Y3InGa3AlN8 (space group C222, #21) by SevenNet-l3i5+D3(BJ) (machine-learned potential) -> volume per atom 11.8 Å³/atom
V2O5 (space group Pmmn, #59) by PET-OMAD-S (machine-learned potential) (remark: doubtful: it relaxed to a cell whose proportions differ from the given one's by over 8%) -> volume per atom 12.8 Å³/atom [measured: volume 12.80 Å³/atom (292 K, diffraction)]
WC-type TaC by r²SCAN -> volume per atom 11.5 Å³/atom [measured: TaC (Fm-3m): volume 11.04 Å³/atom (diffraction)]
LaYB4C4 (space group P4/m, #83) by r²SCAN -> volume per atom 11.0 Å³/atom